{"formula": "Cu8Cr", "sg": "I4/mmm", "xc": "PBEsol", "cell volume per atom [Å³/atom]": 12}
{"formula": "Lu2Si2S7", "sg": "C2/m", "xc": "PBEsol", "cell volume per atom [Å³/atom]": 23}
{"formula": "Zr2HfSc", "sg": "P4/mmm", "xc": "PBEsol+SOC", "cell volume per atom [Å³/atom]": 22}
{"formula": "Cu4TiMg", "sg": "F-43m", "xc": "r2SCAN+SOC", "cell volume per atom [Å³/atom]": 14}
{"formula": "CuAg2W", "sg": "P4/mmm", "xc": "SevenNet-l3i5 (machine-learned potential)", "cell volume per atom [Å³/atom]": 15}
{"formula": "Ba2Cs2AsSb", "sg": "P4mm", "case": "at 0.5 GPa", "xc": "r2SCAN+D4", "cell volume per atom [Å³/atom]": 47}
{"formula": "Li4IClBr2", "sg": "I-4", "xc": "vdW-DF-cx", "cell volume per atom [Å³/atom]": 27}
{"formula": "Ga2InS2", "sg": "R3m", "xc": "PET-OMat-S (machine-learned potential)", "cell volume per atom [Å³/atom]": 22}
{"formula": "InNi2CoSb", "sg": "P3m1", "xc": "PBEsol", "cell volume per atom [Å³/atom]": 15}
{"formula": "GaInAlAsP2", "sg": "C222_1", "xc": "r2SCAN", "cell volume per atom [Å³/atom]": 23}
{"formula": "TiAl3-type Ga3Nb", "experimental value": "volume = 15.69 Å³/atom (diffraction)", "xc": "MACE-MPA-0 (machine-learned potential)", "cell volume per atom [Å³/atom]": 16}
{"formula": "Ga4TiHf3Sb4", "sg": "I4mm", "xc": "OFR2", "cell volume per atom [Å³/atom]": 20}
{"formula": "Cu4BaAs2", "sg": "Cmmm", "experimental value": "Cu4BaAs2 (R-3m): volume = 18.09 Å³/atom (diffraction)", "xc": "r2SCAN", "cell volume per atom [Å³/atom]": 18}
{"formula": "Cu3SbS4", "sg": "P-43m", "experimental value": "Cu3SbS4 (I-42m): volume = 19.55 Å³/atom (diffraction)", "xc": "PET-OMAD-S (machine-learned potential)", "cell volume per atom [Å³/atom]": 19}
{"formula": "GaNi2La2", "sg": "Immm", "xc": "r2SCAN", "cell volume per atom [Å³/atom]": 20}
{"formula": "Ca3SnSe4", "sg": "P4/mmm", "case": "at 2 GPa", "xc": "r2SCAN+D3(BJ)", "cell volume per atom [Å³/atom]": 25}